Calculations on Pd2Si [P-62m] with r²SCAN yield a V/N of 14.1 Å³/atom. When it is measured, the volume is 13.94 Å³/atom (diffraction).